Calculated properties

Crystal  Symmetry  System  lab value  Method  Remark  Result
hexagonal Y2O2S  P-3m1  -  -  derived from DFT (r²SCAN)  -  energy gap Eg of the r²SCAN calculation used as input to G₀W₀ 3.41 eV
SrLaNiRuO6  Pc  -  -  r²SCAN+rVV10  -  largest local moment 1.61 μ_B; saturation magnetic polarisation Js 0.00 T; energy by which FM order is favored over the best competing order -22 meV per magnetic atom
Na2MnSnS4  I-4  -  NaSn0.5Mn0.5S2 (alloy, trigonal, R-3m): band gap = 0.7 eV  HSE06  -  theoretical band gap 3.09 eV
O6Sc3V  R-3, No. 148  -  -  r²SCAN+DMFT at 600 K, paramagnetic  -  highest DMFT-calculated instantaneous local moment along the quantization axis 2.14 μ_B; largest long-lived local moment along one axis in paramagnetic DMFT 1.93 μ_B; paramagnetic bandgap Eg calculated with DMFT 1.4 eV
Cu5FeO8  F-43m  -  -  r²SCAN+U  not an altermagnet  degree of spin polarisation of a current flowing in the best direction 0.00 %; maximum altermagnetic spin splitting 0.00 eV; mean altermagnetic band splitting 0.000 eV
SnTe  Pnma  -  -  AFQMC on cohesion (against r²SCAN+rVV10)  -  AFQMC correction to E_coh -0.08 eV atom⁻¹
La2Se5Sn  Pbam, No. 55  -  -  r²SCAN+rVV10  -  magnetization M 0.00 Bohr magnetons per atom
Ba2GaGeN  P2_1/m, No. 11  -  -  r2SCAN  -  magnetization M 0.00 Bohr magnetons per atom
CaCuSb  P63/mmc  -  volume = 23.29 Å³/atom (diffraction)  r²SCAN+rVV10  -  volume per atom 23.0 Å3/atom
orthorhombic calcium hafnate  Pnma, No. 62  -  -  r2SCAN  -  bulk modulus B 170 GPa
2H-MoSe2  P63/mmc  light: lamp, lifetime: 1, gap: G0W0, bands: semilocal  band gap = 1.16 eV (2H, single crystal, 300 K, FTIR transmission)  G0W0@r²SCAN, with r²SCAN's spin-orbit correction  -  theoretical band-gap energy (Eg) in the PV cell 1.26 eV
monoclinic strontium orthosilicate  -  -  -  r2SCAN  -  shear elastic modulus 50 GPa; Young's modulus 127 GPa